Computed values

crystal  symmetry  case  method  remark  result  experimental value
zinc-blende GaP  F-43m  -  HSE06+D3  -  total magnetic moment per atom 0.00 Bohr magnetons per atom  -
MnSiO3  #15  (11-1) surface plane  r2SCAN+U  -  surface energy 1.14 J m⁻²  -
SnAl2O5  #63  Sc incorporated on the Sn sublattice (Sc_Sn)  the study of a defect (r2SCAN, against HSE06's band edges, with one trapped carrier's self-interaction removed)  -  formation energy of the defect with the Fermi level at mid-gap, under growth conditions that favour it 0.31 eV  -
CrLaAsO  #129  -  r2SCAN meta-GGA  -  bulk modulus B 78 GPa  -
Bi2SrTe4  #166  -  HSE06+D3  -  total magnetic moment per atom 0.00 Bohr magnetons per atom  -
CaGeN  #129  -  r2SCAN+rVV10  -  total magnetic moment per atom 0.00 Bohr magnetons per atom  -
ZrP  Fm-3m  (100) surface  r2SCAN meta-GGA  on (100), N next to Zr, H to P and Zr  activation barrier E_a for NH3(ads) dissociation calculated with the r2SCAN functional 1.75 eV; kinetic barrier to dissociative adsorption of NH3 gas with the r2SCAN meta-GGA 0.87 eV; dissociative chemisorption energy of NH3 with fragments on neighbouring sites at the r²SCAN level 0.87 eV; r²SCAN transition state energy for dissociative chemisorption of NH3 0.873 eV  -
Zn2Cd2Te3Se  #5  (11-1) surface plane  band alignment (HSE06, as a correction to r2SCAN+rVV10)  -  HSE06 limiting injection barrier from Si 0.28 eV; VBO relative to Si (HSE06, lowest-energy facet, positive for a VBM below that of Si) 0.28 eV; CBO vs Si (HSE06, most stable facet) 0.35 eV  -
PdSe  #84  (210) surface plane  r2SCAN meta-GGA  -  surface energy 0.78 J m⁻²  -
ZnCu2SiSe2S2  #5  Cr incorporated on the Cu sublattice (Cr_Cu)  the study of a defect (r2SCAN, along one configuration coordinate)  -  defect luminescence FWHM at 300 K 0.23 eV; Huang–Rhys parameter S of the defect center 4.7  -
TlF3  Pnma  -  r2SCAN+rVV10  -  total magnetic moment per atom 0.00 Bohr magnetons per atom  -
K3LaP2O8  #11  -  r2SCAN meta-GGA  -  bulk modulus B 56 GPa  -
In3PdMg  #14  -  r2SCAN+rVV10  -  volume per atom 20.8 Å3/atom  -
xilingolite (Bi2Pb3S6)  -  -  r2SCAN+rVV10  -  D_calc 7.09 g cm⁻³; ΔE vs. competing phases 4 meV per atom; energy of cohesion 3.54 eV/atom  density 7.07 g/cm³ (xilingolite, monoclinic, natural mineral, calculated from the cell)
Mg2CaN2  #164  -  r2SCAN, with faces that a learned potential relaxed and DFT didn't  -  formation energy of a 5 nm nanoparticle from MLIP-relaxed slabs (no DFT relaxation) -0.854 eV/atom  -
Ga3Ca7N2  #65  -  GGA-PBEsol  -  formation energy -0.65 eV/atom  -
ordered Sn0.75Ge0.25O2  #71  -  G₀W₀@r2SCAN  -  calculated G0W0 band gap 2.98 eV  -
Sn4Cu9Ba  #140  -  r2SCAN meta-GGA  -  bulk modulus B 100 GPa  -
Sc5Sb4S  #139  -  r2SCAN meta-GGA  -  volume per atom 24.0 Å3/atom  -
NbO5As  #129  -  r2SCAN meta-GGA  -  volume per atom 13.0 Å3/atom  -
CuTe2  Pa-3  -  r2SCAN meta-GGA  -  bulk modulus B 54 GPa  -
ordered ZnSe0.8S0.2  #82  neutral vacancy on the Zn sublattice (V_Zn)  r2SCAN meta-GGA  -  vacancy-induced change in total magnetic moment 0.64 Bohr magnetons  -
LaAg(CO3)2  C2/c  -  HSE06 hybrid DFT  -  calculated band gap 4.92 eV  -
In5P3Te3  #25  -  derived from HSE06, and from the study of doping limits (r2SCAN, against HSE06's band edges)  -  energy difference between the n-type and p-type doping limits 1.04 eV  -
ZrOsSi  P-62m  -  r2SCAN meta-GGA  -  bulk modulus B 225 GPa  -
Er2PdGa3  Cm  (20-1) surface  RPBE  -  energy of nitrogen adsorption with the revised Perdew–Burke–Ernzerhof (RPBE) functional -1.08 eV  -
Ga2CaS4  #66  -  r2SCAN meta-GGA  -  formation energy -1.30 eV/atom  -
MoW4Ta2  #166  (0001) surface plane  r2SCAN meta-GGA  -  surface energy 3.67 J m⁻²  -
Sn2BaS5  #56  -  r2SCAN meta-GGA  -  shear modulus G 19 GPa; modulus of elasticity 47 GPa  -
HfZr5N5  C2/m  interstitial Co  r2SCAN meta-GGA  with one N atom pushed out of its site, with the framework broken  binding energy of an extra cobalt atom to the host lattice -1.71 eV  -
CrTaO4  I41md  -  HSE06 hybrid DFT  -  calculated band gap 4.01 eV  CrTaO4 (alloy, P42/mnm): band gap 2.82 eV (UV-vis diffuse reflectance)
V2Ba2O7  #2  -  r2SCAN meta-GGA  -  energy of the self-trapped hole level above the valence band maximum 1.95 eV; self-trapping energy for holes 0.70 eV; depth of the small hole polaron state localised on oxygen 1.95 eV  -